* NaBaP in #189: PBE+D3(BJ) volume 27.6 Å³ per atom [measured: volume 28.37 Å³/atom (diffraction)]